First-principles data

InBSbAs in R3m by vdW-DF-C09 -> volume 21 Å³/atom
monoclinic InNb₂O₈Sc in P2, #3, strained +1.5% in shear between [001] and [010] by PBE -> calculated band gap 3.2 eV
Cs2CoSe2 in Ibam, +1.6% biaxial strain in the (100) plane by PBEsol (remark: not the ground state) -> lattice constant a 7.225 Å, lattice constant b 14.35 Å, lattice constant c 6.563 Å, density 4.710 g/cm³, mean distance to the nearest neighbour 2.871 Å, shortest distance from Co to its first shell of neighbours 2.409 Å
monoclinic ordered In₀.₅Ga₀.₅P₀.₅Sb₀.₅ in Cm, #8 by PET-OMat-S (machine-learned potential) -> volume 28 Å³/atom
rhombohedral ordered GaP₀.₂₅As₀.₇₅ in R3m, #160, ε_[0001] = -3%, uniaxial by PBE -> calculated band gap 0.4 eV; vs measured: GaP0.25As0.75 (alloy, F-43m): band gap = 1.72 eV (film, photoluminescence)
tetragonal O₂Si in I4₁/amd, #141 by HSE06@PBE -> calculated band gap 8.2 eV; vs measured: O2Si (phase not stated): band gap = 8.8 eV (approximate value)
cubic Laves phase Al₂Lu in Fd3̄m, #227 by PBE -> energy of formation -0.5 eV/atom
monoclinic FePS₃ in C2/m, #12, (001) biaxial strain, ε = +1.2% by optB88-vdW (remark: not the ground state) -> largest spin moment on one atom 3.287 μB, energy relative to the unstrained cell 2.580 meV/atom, mean in-plane stress, positive in tension 1.768 GPa; vs measured: unstrained FePS3 (monoclinic layered, C2/m): ordered moment = 4.52 μB (single crystal, for Fe, 2 K, single-crystal neutron diffraction)